Simulation summary

Formula	Space group	System	experiment	Theory	Remark	Mean atomic volume [Å3/atom]
Ca2Hf3O8	C2/m	-	-	GGA-PBEsol	-	14
KRbCdFCl3	Imm2	-	-	r²SCAN	-	27
HgMg5S4Te2	R3	-	-	HISS	-	26
RhPdO<sub>2</sub>	R-3m, #166	-	-	r²SCAN	-	12
Zr<sub>3</sub>S<sub>2</sub>Se<sub>3</sub>Te	P3m1, #156	-	-	rVV10	-	26
Sc<sub>3</sub>ZnO	P6<sub>3</sub>/m, #176	-	-	MACE-MPA-0 (machine-learned potential)	-	17
Ga<sub>5</sub>N<sub>4</sub>As	Imm2, #44	-	-	HSE06	-	13
Ta<sub>5</sub>Rh	P4/mmm, #123	(001) plane strained biaxially by -1%	-	r2SCAN+SOC	-	17
Dy<sub>4</sub>Ni<sub>4</sub>BiSb<sub>3</sub>	P-43m, #215	-	-	PET-OMat-S (machine-learned potential)	-	22
Ag<sub>2</sub>In	Cmcm, #63	(001) plane strained biaxially by -0.75%	-	r²SCAN	-	19
LaIrZn	P-6m2, #187	ε_[1-100] = +0.8%, uniaxial	-	PET-MAD-S 1.6 (machine-learned potential)	-	22
Cd4S3Se	I4/mmm	+2% uniaxial strain along [100]	-	HSE06	-	21
cubic cesium cadmium chloride	Pm-3m, #221	(001) plane strained biaxially by +4.5%	unstrained CsCdCl3 (Pm-3m): volume = 28.12 Å³/atom (diffraction)	PBEsol+D3	-	29
ordered Ga<sub>0.6</sub>Al<sub>0.4</sub>P<sub>0.4</sub>Sb<sub>0.6</sub>	R3m, #160	-	-	SCAN+rVV10	-	25
Co3NiRu4	Im-3m	-	-	r²SCAN	-	13
NbPd<sub>2</sub>Al<sub>3</sub>	P4/mmm, #123	-	-	GGA-PBEsol	-	15
α-SnS	Pnma	-1.5% uniaxial strain along [010]	unstrained SnS (Pnma): volume = 24.31 Å³/atom (diffraction)	GGA-PBEsol	-	23
ordered Mg<sub>0.5</sub>Cd<sub>0.5</sub>Se<sub>0.25</sub>S<sub>0.75</sub>	Pmm2, #25	-	-	r²SCAN	-	20
RaCd<sub>2</sub>Bi<sub>2</sub>	P-3m1, #164	-	-	PET-MAD-S 1.6 (machine-learned potential)	-	36
SrNi2Si2	I4/mmm	-3.6% biaxial strain in the (001) plane	-	optB88-vdW	-	16
PbSnSTe	P21/m	-	-	HSE06	-	30
ClF5	Cmc21	-	-	PET-OMAD-S+D3(BJ) (machine-learned potential)	doubtful: it relaxed to a cell whose proportions differ from the given one's by over 8%	15
CsCdCl2Br	P4/mmm	-	-	B3LYP	-	33
AlSe2	P-1	-	-	PET-OMat-S+D3(BJ) (machine-learned potential)	-	25